- Mg3Bi in Pm-3m, no. 221: PET-OMat-S (machine-learned potential) longitudinal wave speed c_L in a polycrystal 3.117 km/s, transverse acoustic velocity v_T in polycrystalline form 1.274 km/s, Debye characteristic temperature from elastic data 147.2 K
- Sc4InBN6 in P3m1, no. 156: DFT (PBEsol) volume 13.2 Å³/atom
- half-Heusler LaPtBi in F-43m: CHGNet 0.3.0 (machine-learned potential) (remark: without LO-TO splitting) highest optical phonon frequency at Γ 90 cm⁻¹
- Ag3Cu2NiSn2 in Amm2, no. 38, (010)-plane biaxial strain: -0.75%: DFT (PBEsol) (remark: doubtful) largest Cu–ligand distance in the first coordination shell 3.100 angstrom
- Pt3Fe2Ni5 in P4/mmm, no. 123: DFT (PBE) formation energy from the elements -0.03 eV/atom
- Na3OCl in Pm-3m, -1% biaxial strain in the (001) plane: DFT-LDA (remark: without LO-TO splitting) highest optical phonon frequency at Γ 473 cm⁻¹
- γ-CuBr, uniaxial [111] strain of -1%: PBE+D3(BJ) lowest zone-centre optic mode frequency (negative when imaginary) 150.4 cm⁻¹
- SnSi7 in Amm2, no. 38, (001)-plane biaxial strain: +2%: r2SCAN meta-GGA volume 22.3 Å³/atom
- As2O3 in Pccn, no. 56: DFT (PBEsol) (remark: doubtful) volume 15.6 Å³/atom; vs experiment: As2O3 (P21/c): volume = 15.30 Å³/atom (diffraction)
- SnGeSSe in R3m, no. 160: DFT-LDA (remark: doubtful: it relaxed to a cell whose proportions differ from the given one's by over 8%) volume 22.1 Å³/atom
- CoAg2Al in R-3m: PET-OMat-S (machine-learned potential) lowest zone-centre optic mode frequency (negative when imaginary) 54.80 cm⁻¹
- MoSb in P63/mmc, no. 194: SevenNet-l3i5 (machine-learned potential) (remark: doubtful: it relaxed to a cell whose proportions differ from the given one's by over 8%) volume 21.7 Å³/atom
- fluorite-type GeO2: DFT (PBE) relative energy (rutile phase = 0) 680.2 meV per atom
- VTaO4 in I-4m2, no. 119, spin-unpolarized: DFT (PBEsol) volume 11.0 Å³/atom
- MnNiTi2O6 in R3, no. 146: rigid-ion Morse (force field) volume 10.8 Å³/atom
- WMo2 in Fmmm, no. 69, (100)-plane biaxial strain: +1%: rev-vdW-DF2 volume 16.0 Å³/atom
- KNaCrF6 in P63mc, no. 186: PBE+U formation energy from the elements -2.90 eV/atom
- CuBrCl in Imm2: rev-vdW-DF2 DOS within ~0.4 eV of E_F 0.604 states/eV per atom, DOS spin polarization near E_F -1.99 %, maximum site-projected spin moment 0.267 μ_B
- NiAs-type CrTe in P63/mmc, no. 194: PET-OMat-S (machine-learned potential) volume 23.3 Å³/atom; vs experiment: volume = 21.31 Å³/atom (diffraction)
- Pb3HfZrO7 in I4mm, no. 107: MACE-MPA-0 (machine-learned potential) volume 15.7 Å³/atom
- RbAg4In6 in P-6m2, no. 187: WC DOS within ~0.4 eV of E_F 0.327 states/eV per atom
- ZnHfSi2O7 in C2, no. 5: DFT (PBEsol) density 5.411 g cm⁻³, mean NN distance 1.704 angstrom, lattice parameter a 6.540 angstrom, unit-cell edge length b 8.382 angstrom, cell length c 4.759 angstrom, β (conventional cell) 104.2 degrees
- PtNiGeSi in Pm, no. 6, (010)-plane biaxial strain: -1.5%: DFT (PBE) lattice parameter a 5.391 angstrom, unit-cell edge length b 3.620 angstrom, cell length c 5.908 angstrom, density 10.21 g cm⁻³, mean NN distance 2.375 angstrom, shortest Pt–neighbor distance in the first coordination shell 2.430 angstrom
- LaLuAl2O6 in I-42m, no. 121, at 1.5 GPa: MACE-MPA-0 (machine-learned potential) volume 10.5 Å³/atom
- Pt3Ni5Ge3Si5 in Pm, no. 6, +1.5% (001) biaxial strain, out-of-plane dimension fixed: SevenNet-l3i5 (machine-learned potential) total energy per atom referenced to zero strain 6.575 meV per atom, half-trace of the in-plane stress tensor (compression negative) 4.879 GPa
- beta-SnSe in Cmcm, no. 63, (010)-plane biaxial strain: -1.5%: DFT-LDA volume 24.6 Å³/atom; vs experiment: unstrained SnSe (Fm-3m): volume = 27.27 Å³/atom (diffraction)
- wurtzite GaAs in P63mc, no. 186, uniaxial [11-20] strain of -2.25%: DFT-LDA lowest zone-centre optic mode frequency (negative when imaginary) 52.78 cm⁻¹
- MgZnO2 in Cm, Cm order with 44% unlike pairs: DFT (PBEsol) formation energy from the elements -2.10 eV/atom
- Li2TaNbO6 in R3, no. 146: AM05 theoretical direct gap E_g,dir 3.528 eV
- rutile MnF2 in P42/mnm, no. 136: SevenNet-l3i5 (machine-learned potential) volume 13.8 Å³/atom; vs experiment: volume = 13.10 Å³/atom (diffraction)
- AuAgIn3 in C2, no. 5: r2SCAN meta-GGA formation energy from the elements -0.10 eV/atom
- Mg2ZrTiO6 in P4/mmm, no. 123: DFT (PBEsol) volume 12.3 Å³/atom